Computed values

| Crystal | System | Method | Remark | Highest zone-center phonon [cm-1] | measured |
|---|---|---|---|---|---|
| akimotoite (MgSiO₃) | +3% biaxial strain in the (0001) plane | MACE-MPA-0 (machine-learned potential) | without LO-TO splitting | 721 | unstrained MgSiO3 (R-3): highest zone-centre phonon = 802 cm⁻¹ (powder, 293 K, Raman spectroscopy) |